Relaxed structures from a DFT study of interstitial Ru in Bi2Te3 (R-3m)

They can include metastable forms and reference structures, such as a clean host or a free molecule. Learned potentials proposed many of the starting structures, and made any amorphous part.

A periodic cell (Bi20RuTe30, charge +2), relaxed in r2SCAN+rVV10:
51
Lattice="-10.9873 3.8061 0 -2.1975 6.3435 -10.4599 -2.1975 -8.8809 -10.4599" pbc="T T T"
Te -4.391 -2.505 -20.871
Bi -8.733 -0.103 -18.899
Bi -13.153 -0.032 -18.874
Te -6.59 -1.38 -17.126
Te -10.967 -1.29 -17.101
Te -13.177 2.509 -17.141
Te -6.538 1.325 -14.378
Te -13.147 -2.535 -14.296
Te -8.771 -2.487 -14.302
Te -4.351 -2.469 -14.299
Te -10.953 1.325 -14.338
Te -13.122 5.116 -14.299
Bi -6.563 -3.757 -12.581
Bi -13.187 0.015 -12.615
Bi -8.822 0.013 -12.575
Bi -10.936 3.773 -12.601
Bi -6.579 3.821 -12.56
Bi -10.974 -3.783 -12.509
Bi -4.327 0.052 -12.492
Bi -13.148 7.537 -12.522
Te -4.375 -5.149 -10.565
Te -13.146 2.551 -10.573
Te -8.743 -5.108 -10.489
Te -6.604 -1.236 -10.544
Te -11.005 6.342 -10.457
Te -10.922 -1.282 -10.446
Te -8.809 2.504 -10.386
Te -4.374 2.487 -10.432
Te -6.554 6.386 -10.387
Bi -4.412 -2.578 -8.6
Bi -6.648 1.228 -8.457
Bi -2.221 -6.463 -8.441
Bi -8.791 -2.46 -8.374
Bi -2.117 1.25 -8.396
Bi -10.996 1.313 -8.394
Bi -4.37 4.992 -8.371
Bi -8.734 5.05 -8.323
Te -4.418 -0.233 -6.683
Te -8.846 -0.012 -6.654
Te -2.392 -3.757 -6.643
Te -6.425 -3.746 -6.587
Te -6.587 3.711 -6.637
Te -2.181 3.72 -6.633
Te -10.953 3.757 -6.631
Ru -4.395 -2.546 -5.083
Te -2.235 -1.295 -3.881
Te -6.472 -1.219 -3.887
Te -8.753 2.559 -3.764
Te -4.359 2.584 -3.825
Bi -2.202 1.32 -2.071
Bi -6.519 1.391 -1.992

A periodic cell (Bi20RuTe30, charge +2, atomic moments summing to 1.7 μB), relaxed in r2SCAN+rVV10:
51
Lattice="-10.9873 3.8061 0 -2.1975 6.3435 -10.4599 -2.1975 -8.8809 -10.4599" pbc="T T T"
Te -4.416 -2.517 -20.886
Bi -13.173 -0.018 -18.878
Bi -8.751 -0.026 -18.807
Te -13.207 2.517 -17.153
Te -10.992 -1.272 -17.091
Te -6.605 -1.318 -17.075
Te -13.171 -2.535 -14.295
Te -8.793 -2.476 -14.291
Te -4.381 -2.464 -14.301
Te -10.985 1.314 -14.325
Te -13.139 5.109 -14.283
Te -6.582 1.456 -14.193
Te -8.596 5.032 -14.237
Bi -6.597 -3.758 -12.563
Bi -13.22 0.01 -12.6
Bi -8.859 0.005 -12.551
Bi -10.968 3.755 -12.569
Bi -10.993 -3.786 -12.504
Bi -4.354 0.022 -12.511
Bi -13.123 7.525 -12.5
Bi -6.551 3.852 -12.266
Te -4.404 -5.14 -10.563
Te -8.761 -5.094 -10.494
Te -6.636 -1.232 -10.539
Te -13.143 2.543 -10.548
Te -10.988 6.339 -10.478
Te -10.98 -1.262 -10.446
Te -8.829 2.531 -10.379
Te -4.344 2.502 -10.389
Te -6.575 6.409 -10.362
Bi -4.432 -2.583 -8.658
Bi -2.249 -6.468 -8.457
Bi -8.845 -2.446 -8.43
Bi -6.631 1.248 -8.416
Bi -11.004 1.317 -8.358
Bi -2.12 1.267 -8.376
Bi -4.38 5.028 -8.359
Bi -8.747 5.065 -8.326
Te -2.386 -3.763 -6.69
Te -4.403 -0.186 -6.732
Te -6.493 -3.712 -6.64
Te -8.829 -0.032 -6.642
Te -6.597 3.731 -6.627
Te -2.185 3.745 -6.629
Te -10.982 3.759 -6.605
Ru -4.395 -2.531 -5.239
Te -4.373 2.587 -3.852
Te -2.299 -1.355 -3.826
Te -8.759 2.564 -3.775
Bi -2.229 1.297 -2.117
Bi -6.533 1.394 -2.012

A periodic cell (Bi20RuTe30, charge +4, atomic moments summing to 1.5 μB), relaxed in r2SCAN+rVV10:
51
Lattice="-10.9873 3.8061 0 -2.1975 6.3435 -10.4599 -2.1975 -8.8809 -10.4599" pbc="T T T"
Bi -13.157 0.002 -18.884
Bi -8.736 0.009 -18.799
Te -13.191 2.548 -17.172
Te -6.588 -1.292 -17.082
Te -10.973 -1.248 -17.082
Te -11.019 1.314 -14.369
Te -13.19 -2.52 -14.32
Te -8.818 -2.451 -14.318
Te -4.394 -2.437 -14.337
Te -8.593 5.041 -14.257
Te -13.12 5.118 -14.313
Te -6.576 1.53 -14.213
Bi -13.262 0.022 -12.655
Bi -6.608 -3.715 -12.601
Bi -8.907 0.029 -12.587
Bi -10.978 3.753 -12.629
Bi -11.01 -3.769 -12.514
Bi -4.301 0.047 -12.513
Bi -13.109 7.518 -12.485
Bi -6.561 3.897 -12.251
Te -4.419 -5.135 -10.592
Te -6.615 -1.202 -10.567
Te -13.148 2.575 -10.587
Te -8.763 -5.075 -10.509
Te -10.961 -1.233 -10.464
Te -11.004 6.348 -10.475
Te -2.218 -8.841 -10.43
Te -8.822 2.542 -10.354
Te -4.363 2.519 -10.374
Te -6.562 6.443 -10.351
Bi -4.424 -2.577 -8.691
Bi -2.245 -6.467 -8.477
Bi -8.858 -2.403 -8.457
Bi -6.676 1.265 -8.435
Bi -2.076 1.275 -8.362
Bi -10.987 1.367 -8.322
Bi -4.374 5.024 -8.338
Bi -8.707 5.088 -8.285
Te -2.388 -3.73 -6.695
Te -4.407 -0.224 -6.731
Te -6.488 -3.675 -6.63
Te -8.848 -0.001 -6.635
Te -6.586 3.747 -6.605
Te -10.952 3.8 -6.574
Te -2.167 3.756 -6.625
Ru -4.392 -2.528 -5.243
Te -4.389 2.606 -3.853
Te -2.302 -1.361 -3.848
Te -8.777 2.568 -3.767
Bi -2.243 1.306 -2.132
Bi -6.536 1.432 -2

A periodic cell (Bi20RuTe30, atomic moments summing to 1.7 μB), relaxed in r2SCAN+rVV10:
51
Lattice="-10.9873 3.8061 0 -2.1975 6.3435 -10.4599 -2.1975 -8.8809 -10.4599" pbc="T T T"
Bi -13.181 -0.017 -18.874
Bi -8.758 -0.046 -18.873
Te -10.992 -1.281 -17.111
Te -6.606 -1.33 -17.116
Te -13.201 2.507 -17.14
Te -8.721 2.532 -17.011
Te -13.175 -2.524 -14.275
Te -8.777 -2.471 -14.274
Te -4.366 -2.472 -14.266
Te -10.973 1.325 -14.28
Te -6.552 1.364 -14.345
Te -13.143 5.127 -14.269
Bi -13.178 0.009 -12.555
Bi -10.985 -3.788 -12.51
Bi -6.587 -3.766 -12.527
Bi -8.795 0.021 -12.528
Bi -4.363 0.04 -12.504
Bi -10.978 3.807 -12.525
Bi -6.579 3.831 -12.548
Bi -13.197 7.606 -12.535
Te -8.78 -5.096 -10.484
Te -4.395 -5.1 -10.515
Te -10.954 -1.273 -10.459
Te -6.599 -1.247 -10.489
Te -13.17 2.548 -10.514
Te -11.016 6.351 -10.468
Te -2.203 -8.857 -10.445
Te -8.798 2.531 -10.411
Te -4.38 2.519 -10.439
Te -6.589 6.368 -10.411
Bi -2.214 -6.399 -8.423
Bi -4.398 -2.56 -8.362
Bi -8.771 -2.53 -8.399
Bi -6.617 1.232 -8.427
Bi -2.188 1.247 -8.394
Bi -10.991 1.27 -8.394
Bi -4.396 5.035 -8.399
Bi -8.792 5.067 -8.373
Te -8.82 -0.052 -6.66
Te -6.614 3.742 -6.661
Te -2.275 -3.82 -6.593
Te -4.43 -0.079 -6.574
Te -2.205 3.744 -6.65
Te -10.997 3.752 -6.641
Ru -4.383 -2.54 -5.248
Te -6.499 -1.261 -3.867
Te -2.264 -1.272 -3.923
Te -8.766 2.57 -3.789
Te -4.379 2.603 -3.809
Bi -2.226 1.318 -2.054
Bi -6.573 1.321 -2.046

A periodic cell (Bi20RuTe30, charge -2), relaxed in r2SCAN+rVV10:
51
Lattice="-10.9873 3.8061 0 -2.1975 6.3435 -10.4599 -2.1975 -8.8809 -10.4599" pbc="T T T"
Bi -13.213 -0.052 -18.886
Bi -8.757 0.061 -18.894
Te -10.985 -1.298 -17.172
Te -6.606 -1.305 -17.158
Te -13.217 2.5 -17.182
Te -13.151 -2.493 -14.295
Te -8.776 -2.512 -14.295
Te -4.402 -2.48 -14.316
Te -10.96 1.318 -14.314
Te -6.628 1.301 -14.278
Te -13.149 5.11 -14.292
Te -8.772 5.103 -14.259
Bi -13.182 0.058 -12.574
Bi -13.183 7.606 -12.562
Bi -6.584 -3.784 -12.532
Bi -10.986 -3.723 -12.478
Bi -8.791 -0.022 -12.529
Bi -4.402 0.019 -12.536
Bi -10.954 3.801 -12.528
Bi -6.615 3.758 -12.436
Te -2.241 -1.274 -10.582
Te -2.199 -8.862 -10.459
Te -8.788 -5.058 -10.473
Te -4.38 -5.049 -10.528
Te -6.605 -1.258 -10.513
Te -11.007 -1.241 -10.504
Te -8.804 2.523 -10.489
Te -4.397 2.514 -10.494
Te -10.998 6.342 -10.506
Te -6.56 6.338 -10.447
Bi -2.181 -6.343 -8.48
Bi -6.657 1.237 -8.484
Bi -8.782 5.11 -8.489
Bi -8.775 -2.496 -8.403
Bi -4.378 5.033 -8.39
Bi -4.182 -2.433 -8.241
Bi -2.199 1.013 -8.224
Bi -11.216 1.395 -8.231
Te -6.594 -3.82 -6.669
Te -8.847 -0.015 -6.664
Te -6.638 3.752 -6.728
Te -2.196 3.728 -6.65
Ru -2.148 -1.341 -6.483
Te -4.49 0.006 -6.482
Te -2.244 -3.998 -6.366
Te -10.848 3.813 -6.446
Te -2.231 -1.234 -3.825
Te -8.74 2.563 -3.768
Te -4.377 2.594 -3.802
Bi -2.19 1.343 -2.055
Bi -6.61 1.258 -2.03

A periodic cell (Bi20RuTe30, charge -1, atomic moments summing to 0.8 μB), relaxed in r2SCAN+rVV10 with forces of up to 0.10 eV/Å left:
51
Lattice="-10.9873 3.8061 0 -2.1975 6.3435 -10.4599 -2.1975 -8.8809 -10.4599" pbc="T T T"
Bi -13.191 -0.058 -18.883
Bi -8.763 0.055 -18.892
Te -10.983 -1.3 -17.157
Te -6.605 -1.299 -17.162
Te -13.217 2.497 -17.188
Te -13.149 -2.481 -14.299
Te -8.778 -2.504 -14.306
Te -4.401 -2.474 -14.319
Te -10.958 1.329 -14.32
Te -6.624 1.317 -14.276
Te -13.149 5.104 -14.3
Te -8.772 5.11 -14.249
Bi -13.182 0.072 -12.58
Bi -13.168 7.574 -12.571
Bi -6.59 -3.779 -12.54
Bi -10.979 -3.729 -12.493
Bi -8.793 -0.025 -12.54
Bi -4.419 0.016 -12.541
Bi -10.953 3.801 -12.533
Bi -6.633 3.76 -12.419
Te -2.245 -1.268 -10.572
Te -2.2 -8.861 -10.46
Te -8.787 -5.051 -10.474
Te -4.39 -5.052 -10.534
Te -6.589 -1.261 -10.499
Te -11.011 -1.245 -10.511
Te -8.827 2.503 -10.453
Te -4.391 2.518 -10.477
Te -10.993 6.331 -10.487
Te -6.575 6.331 -10.438
Bi -2.192 -6.435 -8.546
Bi -6.661 1.219 -8.478
Bi -8.765 5.086 -8.457
Bi -8.782 -2.496 -8.412
Bi -4.39 5.02 -8.379
Bi -4.156 -2.461 -8.26
Bi -2.187 1.079 -8.272
Bi -11.245 1.346 -8.266
Te -6.585 -3.8 -6.688
Te -8.864 -0.001 -6.671
Te -6.627 3.736 -6.706
Te -2.197 3.737 -6.651
Ru -2.116 -1.302 -6.46
Te -4.447 0.043 -6.467
Te -2.234 -4 -6.423
Te -10.894 3.883 -6.358
Te -2.237 -1.263 -3.789
Te -8.748 2.561 -3.781
Te -4.381 2.598 -3.8
Bi -2.187 1.361 -2.059
Bi -6.605 1.263 -2.027

A periodic cell (Bi20RuTe30, charge +1, atomic moments summing to 0.8 μB), relaxed in r2SCAN+rVV10:
51
Lattice="-10.9873 3.8061 0 -2.1975 6.3435 -10.4599 -2.1975 -8.8809 -10.4599" pbc="T T T"
Bi -8.732 -0.097 -18.897
Bi -13.161 -0.031 -18.878
Te -6.59 -1.366 -17.124
Te -10.974 -1.288 -17.116
Te -13.179 2.503 -17.135
Te -6.543 1.288 -14.365
Te -13.146 -2.532 -14.292
Te -8.77 -2.49 -14.29
Te -4.351 -2.474 -14.29
Te -10.941 1.334 -14.32
Te -13.131 5.117 -14.295
Bi -6.569 -3.772 -12.56
Bi -13.17 0.021 -12.592
Bi -8.805 0.004 -12.561
Bi -10.921 3.799 -12.58
Bi -6.593 3.797 -12.589
Bi -10.971 -3.792 -12.507
Bi -4.35 0.036 -12.511
Bi -13.155 7.543 -12.52
Te -4.369 -5.139 -10.554
Te -13.143 2.542 -10.551
Te -8.748 -5.095 -10.484
Te -6.611 -1.24 -10.521
Te -10.994 6.348 -10.476
Te -2.197 -8.853 -10.431
Te -10.93 -1.284 -10.441
Te -8.806 2.517 -10.402
Te -4.37 2.496 -10.444
Te -6.557 6.384 -10.393
Bi -4.403 -2.577 -8.582
Bi -2.203 -6.441 -8.426
Bi -8.773 -2.473 -8.374
Bi -6.603 1.236 -8.442
Bi -2.161 1.243 -8.405
Bi -10.995 1.297 -8.408
Bi -8.757 5.048 -8.353
Bi -4.369 5.009 -8.389
Te -4.404 -0.208 -6.679
Te -8.829 -0.015 -6.665
Te -6.593 3.73 -6.652
Te -6.425 -3.755 -6.571
Te -2.387 -3.752 -6.635
Te -2.184 3.723 -6.645
Te -10.97 3.751 -6.646
Ru -4.393 -2.566 -5.051
Te -2.228 -1.291 -3.886
Te -6.495 -1.206 -3.902
Te -8.749 2.562 -3.774
Te -4.357 2.589 -3.835
Bi -2.202 1.308 -2.081
Bi -6.532 1.37 -2.009

A periodic cell (Bi20RuTe30, charge +1, atomic moments summing to 2.6 μB), relaxed in r2SCAN+rVV10:
51
Lattice="-10.9873 3.8061 0 -2.1975 6.3435 -10.4599 -2.1975 -8.8809 -10.4599" pbc="T T T"
Te -4.399 -2.524 -20.902
Bi -13.176 -0.014 -18.879
Bi -8.759 -0.015 -18.822
Te -10.992 -1.276 -17.096
Te -6.6 -1.303 -17.083
Te -13.208 2.515 -17.148
Te -13.172 -2.53 -14.289
Te -8.79 -2.476 -14.289
Te -4.378 -2.47 -14.288
Te -10.988 1.319 -14.313
Te -13.141 5.129 -14.275
Te -6.578 1.443 -14.222
Te -8.659 5.043 -14.226
Bi -6.6 -3.769 -12.557
Bi -13.2 0 -12.577
Bi -10.989 -3.792 -12.505
Bi -8.851 0.015 -12.546
Bi -4.349 0.027 -12.516
Bi -10.995 3.785 -12.548
Bi -13.146 7.585 -12.491
Bi -6.556 3.859 -12.308
Te -8.777 -5.086 -10.48
Te -4.404 -5.122 -10.543
Te -10.987 -1.257 -10.466
Te -6.629 -1.242 -10.531
Te -13.163 2.546 -10.525
Te -10.983 6.332 -10.46
Te -8.807 2.531 -10.403
Te -4.351 2.514 -10.397
Te -6.58 6.393 -10.382
Bi -4.426 -2.588 -8.617
Bi -2.231 -6.412 -8.435
Bi -8.822 -2.506 -8.437
Bi -6.632 1.243 -8.413
Bi -10.974 1.288 -8.379
Bi -2.13 1.255 -8.38
Bi -4.381 5.041 -8.367
Bi -8.766 5.075 -8.348
Te -2.324 -3.773 -6.701
Te -4.406 -0.172 -6.704
Te -8.826 -0.05 -6.652
Te -6.524 -3.747 -6.645
Te -6.601 3.734 -6.639
Te -2.191 3.746 -6.636
Te -10.98 3.754 -6.615
Ru -4.396 -2.535 -5.235
Te -2.265 -1.323 -3.822
Te -8.759 2.563 -3.78
Te -4.376 2.574 -3.841
Bi -2.22 1.284 -2.1
Bi -6.552 1.339 -2.034

A periodic cell (Bi20RuTe30, charge +3, atomic moments summing to 0.9 μB), relaxed in r2SCAN+rVV10:
51
Lattice="-10.9873 3.8061 0 -2.1975 6.3435 -10.4599 -2.1975 -8.8809 -10.4599" pbc="T T T"
Bi -13.165 -0.002 -18.889
Bi -8.743 -0.002 -18.812
Te -13.202 2.545 -17.176
Te -6.599 -1.296 -17.086
Te -10.988 -1.247 -17.091
Te -11.003 1.329 -14.361
Te -13.173 -2.52 -14.311
Te -8.801 -2.451 -14.309
Te -4.388 -2.433 -14.325
Te -13.119 5.124 -14.3
Te -6.575 1.524 -14.218
Te -8.586 5.049 -14.243
Bi -6.599 -3.726 -12.593
Bi -13.247 0.029 -12.648
Bi -8.893 0.031 -12.578
Bi -10.968 3.762 -12.612
Bi -11.001 -3.767 -12.509
Bi -4.309 0.053 -12.5
Bi -13.11 7.53 -12.487
Bi -6.547 3.888 -12.257
Te -4.411 -5.128 -10.586
Te -6.623 -1.201 -10.57
Te -13.147 2.575 -10.584
Te -8.761 -5.08 -10.507
Te -10.963 -1.237 -10.465
Te -11.005 6.35 -10.476
Te -2.22 -8.837 -10.433
Te -8.823 2.541 -10.359
Te -4.356 2.512 -10.372
Te -6.57 6.438 -10.357
Bi -4.436 -2.571 -8.683
Bi -2.261 -6.456 -8.475
Bi -8.858 -2.414 -8.455
Bi -6.67 1.255 -8.445
Bi -2.091 1.276 -8.365
Bi -10.999 1.355 -8.333
Bi -4.382 5.034 -8.347
Bi -8.718 5.085 -8.295
Te -2.398 -3.741 -6.707
Te -4.41 -0.214 -6.723
Te -6.479 -3.689 -6.646
Te -8.849 -0.008 -6.643
Te -6.593 3.74 -6.618
Te -10.965 3.788 -6.584
Te -2.181 3.758 -6.63
Ru -4.392 -2.522 -5.239
Te -4.379 2.608 -3.855
Te -2.306 -1.345 -3.834
Te -8.769 2.571 -3.767
Bi -2.234 1.317 -2.124
Bi -6.524 1.423 -2.005

A periodic cell (Bi20RuTe30, charge +3, atomic moments summing to 0.9 μB), relaxed in r2SCAN+rVV10 with forces of up to 0.16 eV/Å left:
51
Lattice="-10.9873 3.8061 0 -2.1975 6.3435 -10.4599 -2.1975 -8.8809 -10.4599" pbc="T T T"
Bi -8.886 -0.024 -18.872
Bi -13.219 0.058 -18.775
Te -6.61 -1.486 -17.151
Te -11.06 -1.279 -17.063
Te -8.792 2.448 -17.036
Te -13.168 2.496 -17.018
Ru -6.608 -3.727 -15.657
Te -4.493 -2.597 -14.263
Te -13.138 -2.5 -14.254
Te -6.574 1.311 -14.264
Te -13.173 5.07 -14.258
Te -8.612 -2.557 -14.198
Te -10.965 1.285 -14.174
Bi -11.001 -3.872 -12.559
Bi -13.239 7.614 -12.581
Bi -4.432 0.021 -12.531
Bi -10.998 3.834 -12.458
Bi -6.598 3.869 -12.541
Bi -13.119 -0.097 -12.444
Bi -8.721 0.133 -12.421
Bi -6.556 -3.788 -12.316
Te -8.759 2.516 -10.452
Te -4.411 2.466 -10.523
Te -6.624 6.378 -10.518
Te -4.37 -5.134 -10.354
Te -11.012 -1.269 -10.433
Te -2.215 -1.228 -10.372
Te -10.957 6.354 -10.423
Te -8.825 -5.097 -10.338
Te -6.569 -1.202 -10.312
Bi -4.442 4.995 -8.621
Bi -2.25 1.139 -8.421
Bi -6.563 1.182 -8.362
Bi -10.968 1.255 -8.372
Bi -8.836 5.173 -8.37
Bi -2.091 -6.345 -8.339
Bi -8.728 -2.557 -8.251
Bi -4.384 -2.61 -8.313
Te -2.185 -3.876 -6.589
Te -4.405 -0.084 -6.605
Te -8.795 -0.016 -6.587
Te -10.997 3.79 -6.65
Te -6.475 3.915 -6.59
Te -2.399 3.867 -6.623
Te -6.6 -1.21 -3.802
Te -2.189 -1.197 -3.81
Te -8.809 2.576 -3.845
Te -4.368 2.736 -3.778
Bi -6.684 1.282 -2.074
Bi -2.14 1.3 -1.998
Te -10.958 3.825 -0.087

A periodic cell (Bi20RuTe30, atomic moments summing to 1.7 μB), relaxed in r2SCAN+rVV10 with forces of up to 0.15 eV/Å left:
51
Lattice="-10.9873 3.8061 0 -2.1975 6.3435 -10.4599 -2.1975 -8.8809 -10.4599" pbc="T T T"
Bi -13.171 -0.024 -18.941
Bi -8.747 0.026 -18.853
Te -6.598 -1.298 -17.105
Te -11.098 -1.212 -17.053
Te -13.182 2.372 -17.071
Te -8.742 2.501 -17.086
Ru -13.155 -0.024 -15.483
Te -13.103 -2.516 -14.361
Te -8.714 -2.456 -14.255
Te -4.308 -2.468 -14.322
Te -10.965 1.286 -14.313
Te -13.127 5.136 -14.255
Te -6.523 1.317 -14.213
Te -8.739 5.099 -14.248
Bi -13.158 0.029 -12.596
Bi -6.532 -3.777 -12.529
Bi -10.915 -3.742 -12.486
Bi -8.747 0.014 -12.482
Bi -4.331 0.078 -12.46
Bi -6.552 3.836 -12.477
Bi -10.971 3.855 -12.49
Bi -13.138 7.66 -12.52
Te -8.736 -5.053 -10.497
Te -13.165 -5.039 -10.474
Te -4.343 2.528 -10.452
Te -10.942 6.319 -10.497
Te -4.372 -5.078 -10.392
Te -10.93 -1.283 -10.415
Te -6.571 -1.257 -10.431
Te -13.137 2.579 -10.38
Te -8.753 2.574 -10.412
Te -6.521 6.349 -10.426
Bi -2.185 -6.36 -8.405
Bi -8.739 -2.549 -8.381
Bi -10.947 1.235 -8.379
Bi -2.125 1.221 -8.394
Bi -6.55 1.259 -8.388
Bi -8.76 5.054 -8.371
Bi -4.341 5.094 -8.354
Bi -4.353 -2.533 -8.346
Te -2.179 -3.856 -6.634
Te -8.761 -0.059 -6.623
Te -4.358 -0.003 -6.624
Te -10.957 3.741 -6.64
Te -6.569 3.785 -6.641
Te -2.042 3.841 -6.532
Te -2.151 -1.206 -3.795
Te -8.718 2.615 -3.783
Te -4.33 2.613 -3.81
Bi -6.537 1.292 -2.07
Bi -2.167 1.305 -2.065

A periodic cell (Bi20RuTe30, charge -1, atomic moments summing to 0.9 μB), relaxed in r2SCAN+rVV10:
51
Lattice="-10.9873 3.8061 0 -2.1975 6.3435 -10.4599 -2.1975 -8.8809 -10.4599" pbc="T T T"
Bi -13.194 -0.02 -18.787
Bi -8.771 -0.009 -18.791
Te -11.014 -1.303 -17.074
Te -8.836 2.479 -17.078
Te -13.377 2.591 -16.98
Te -6.463 -1.245 -16.947
Ru -4.413 -0.059 -15.396
Te -4.363 -2.535 -14.304
Te -6.545 1.308 -14.306
Te -13.233 5.058 -14.27
Te -13.158 -2.477 -14.203
Te -8.765 -2.48 -14.226
Te -10.96 1.334 -14.202
Te -8.766 5.091 -14.18
Bi -10.964 -3.804 -12.476
Bi -6.61 -3.8 -12.475
Bi -13.166 0.021 -12.459
Bi -8.749 0.024 -12.488
Bi -4.417 -0.029 -12.538
Bi -13.221 7.62 -12.49
Bi -10.996 3.801 -12.418
Bi -6.58 3.836 -12.434
Te -10.978 -1.271 -10.451
Te -13.183 10.107 -10.463
Te -8.771 -5.087 -10.403
Te -4.433 -5.064 -10.43
Te -13.162 2.502 -10.369
Te -8.812 2.533 -10.405
Te -6.596 6.321 -10.428
Te -10.997 6.371 -10.396
Te -6.626 -1.298 -10.34
Te -4.402 2.558 -10.346
Bi -2.222 -6.408 -8.472
Bi -2.202 1.229 -8.367
Bi -4.367 5.026 -8.355
Bi -8.804 5.053 -8.358
Bi -8.807 -2.554 -8.341
Bi -4.388 -2.577 -8.344
Bi -11.007 1.227 -8.327
Bi -6.606 1.249 -8.321
Te -2.223 -4.044 -6.555
Te -8.797 -0.071 -6.583
Te -4.416 -0.061 -6.605
Te -11.013 3.731 -6.597
Te -2.217 3.745 -6.608
Te -6.607 3.797 -6.605
Te -2.187 -1.232 -3.779
Te -8.793 2.543 -3.758
Te -4.382 2.588 -3.755
Bi -6.594 1.268 -2.004
Bi -2.198 1.28 -2.01

A periodic cell (Bi20RuTe30, charge -1, atomic moments summing to 0.9 μB), relaxed in r2SCAN+rVV10:
51
Lattice="-10.9873 3.8061 0 -2.1975 6.3435 -10.4599 -2.1975 -8.8809 -10.4599" pbc="T T T"
Bi -13.187 -0.015 -18.869
Bi -8.757 -0.026 -18.859
Te -10.985 -1.27 -17.114
Te -6.613 -1.311 -17.11
Te -13.213 2.51 -17.142
Te -8.703 2.545 -17.001
Te -6.549 1.386 -14.351
Te -13.18 -2.534 -14.272
Te -8.768 -2.47 -14.277
Te -4.369 -2.47 -14.254
Te -10.982 1.325 -14.282
Te -13.152 5.145 -14.26
Bi -6.573 3.844 -12.551
Bi -10.979 -3.79 -12.515
Bi -6.584 -3.777 -12.517
Bi -13.166 0 -12.536
Bi -8.781 0.026 -12.536
Bi -4.385 0.039 -12.506
Bi -10.976 3.804 -12.521
Bi -13.194 7.622 -12.527
Te -8.783 -5.105 -10.49
Te -4.393 -5.089 -10.514
Te -10.961 -1.272 -10.461
Te -6.618 -1.254 -10.489
Te -13.165 2.549 -10.51
Te -11.009 6.348 -10.465
Te -2.198 -8.848 -10.436
Te -8.801 2.529 -10.415
Te -4.362 2.525 -10.437
Te -6.589 6.357 -10.412
Bi -2.218 -6.379 -8.423
Bi -4.405 -2.571 -8.358
Bi -8.776 -2.547 -8.405
Bi -6.597 1.231 -8.423
Bi -2.199 1.243 -8.389
Bi -10.996 1.271 -8.4
Bi -4.399 5.046 -8.406
Bi -8.804 5.078 -8.392
Te -8.815 -0.07 -6.668
Te -6.611 3.737 -6.672
Te -2.277 -3.804 -6.579
Te -4.431 -0.098 -6.57
Te -10.987 3.75 -6.641
Te -2.211 3.742 -6.649
Ru -4.387 -2.537 -5.252
Te -6.496 -1.277 -3.882
Te -2.283 -1.283 -3.934
Te -8.757 2.567 -3.787
Te -4.372 2.583 -3.814
Bi -2.225 1.297 -2.069
Bi -6.568 1.303 -2.047

A periodic cell (Bi20RuTe30, charge -2), relaxed in r2SCAN+rVV10 with forces of up to 0.14 eV/Å left:
51
Lattice="-10.9873 3.8061 0 -2.1975 6.3435 -10.4599 -2.1975 -8.8809 -10.4599" pbc="T T T"
Bi -13.231 0.009 -18.783
Bi -8.855 -0.005 -18.847
Te -11.053 -1.373 -17.102
Te -6.645 -1.259 -17.115
Te -13.229 2.57 -17.105
Te -8.93 2.413 -17.027
Te -13.199 -2.583 -14.313
Te -8.803 -2.496 -14.276
Te -4.401 -2.422 -14.268
Te -11.019 1.327 -14.29
Te -6.627 1.36 -14.306
Te -13.134 5.141 -14.25
Bi -8.804 0.048 -12.558
Bi -11.036 -3.799 -12.53
Bi -6.618 -3.771 -12.522
Bi -13.204 0.032 -12.529
Bi -4.413 0.05 -12.515
Bi -6.574 3.836 -12.506
Bi -10.901 3.856 -12.521
Bi -13.168 7.606 -12.472
Te -13.132 2.575 -10.738
Te -4.419 -5.116 -10.498
Te -8.809 -5.028 -10.458
Te -11.013 -1.289 -10.521
Te -6.622 -1.205 -10.509
Te -8.75 2.53 -10.478
Te -10.931 6.353 -10.459
Te -4.395 2.542 -10.399
Te -6.606 6.32 -10.418
Te -2.213 6.334 -10.441
Bi -4.509 -2.651 -8.561
Bi -10.932 1.153 -8.489
Bi -2.218 -6.307 -8.404
Bi -2.175 1.34 -8.404
Bi -8.847 4.983 -8.365
Bi -8.764 -2.516 -8.307
Bi -6.489 1.177 -8.255
Bi -4.38 5.067 -8.32
Ru -2.269 -1.356 -8.132
Te -2.212 -3.819 -6.666
Te -4.24 -0.065 -6.566
Te -11.113 3.674 -6.619
Te -6.616 3.735 -6.604
Te -8.663 -0.113 -6.48
Te -2.215 3.988 -6.469
Te -2.124 -1.262 -3.812
Te -6.453 -1.163 -3.789
Te -8.756 2.554 -3.785
Te -4.35 2.603 -3.808
Bi -2.189 1.25 -2.069
Bi -6.55 1.305 -2.009

A periodic cell (Bi20RuTe30, charge +3, atomic moments summing to 0.9 μB), relaxed in r2SCAN+rVV10 with forces of up to 0.17 eV/Å left:
51
Lattice="-10.9873 3.8061 0 -2.1975 6.3435 -10.4599 -2.1975 -8.8809 -10.4599" pbc="T T T"
Bi -13.276 -0.057 -18.922
Bi -8.683 -0.026 -18.85
Te -10.998 -1.494 -17.167
Te -6.579 -1.33 -17.066
Te -13.204 2.436 -17.1
Te -8.782 2.453 -17.107
Te -8.906 -2.639 -14.302
Te -4.385 -2.54 -14.252
Te -10.973 1.307 -14.326
Te -6.587 1.259 -14.324
Te -13.196 5.126 -14.318
Te -12.99 -2.608 -14.244
Bi -8.828 0.045 -12.567
Bi -6.661 3.8 -12.646
Bi -11.005 3.853 -12.598
Bi -13.281 7.598 -12.556
Bi -6.537 -3.931 -12.529
Bi -4.413 0.004 -12.531
Bi -13.124 0.1 -12.507
Bi -10.94 -3.777 -12.289
Te -8.816 2.45 -10.585
Te -6.555 6.337 -10.582
Te -11.012 6.356 -10.563
Te -4.424 -5.098 -10.491
Te -13.164 2.488 -10.524
Te -4.368 2.523 -10.472
Te -8.759 -5.145 -10.396
Te -6.622 -1.253 -10.44
Te -10.973 -1.209 -10.372
Te -2.232 6.3 -10.366
Bi -8.83 4.993 -8.594
Bi -6.662 1.106 -8.486
Bi -2.264 1.335 -8.46
Bi -8.791 -2.621 -8.362
Bi -4.383 -2.581 -8.444
Bi -10.964 1.204 -8.392
Bi -2.148 -6.366 -8.314
Bi -4.415 5.106 -8.345
Te -4.415 -0.042 -6.724
Te -2.256 3.749 -6.654
Te -6.769 3.824 -6.669
Te -2.211 -3.828 -6.639
Te -8.809 -0.081 -6.647
Te -10.89 3.872 -6.635
Ru -8.773 5.081 -5.279
Te -2.218 -1.252 -3.877
Te -6.589 -1.209 -3.87
Te -4.34 2.536 -3.847
Te -8.769 2.748 -3.765
Bi -2.204 1.184 -2.126
Bi -6.522 1.276 -2.033
